Q: What does PBEsol+U give for VTe (Cmcm) ((001) biaxial strain, ε = -2%)?
A: The largest spin moment on one atom is 2.500 μB.

Q: What does SG4 give for Ti3Ru2Cu (P4/mmm) (ε_[001] = +2.4%, uniaxial)?
A: The density of states within about 0.2 eV of the Fermi level is 0.692 states/eV per atom, the energy relative to the unstrained cell is 3.963 meV/atom and the uniaxial stress, positive in tension is 3.996 GPa.

Q: What does DFT (PBEsol) give for SrMg2Ir4Si4 (I-42m) (-1% uniaxial strain along [100])?
A: The volume is 17.7 Å³ per atom.

Task: estimate the HSE06+D3(BJ) result for C14H8Se2 (P21/c).
Answer: mean electron mass 1.95 electron masses

In experiments on unstrained TiAu (Pm-3m), the volume is 17.23 Å³/atom (diffraction).
Task: estimate the AM05 result for alpha-TiAu ((110) biaxial strain, ε = -1.5%).
Answer: volume 16.1 Å³ per atom

Task: estimate the DFT (PBEsol) result for Ca2MnO3 (Immm) (ε_[010] = +2.4%, uniaxial).
Answer: net moment 0.00 μB per atom

Q: What does MACE-MPA-0 (machine-learned potential) give for Mo2Ir3Zn (P4/mmm)?
A: The bulk modulus is 275 GPa.

Q: What does DFT (PBEsol) give for InSc3N4 (Imm2)?
A: The volume is 13.5 Å³ per atom.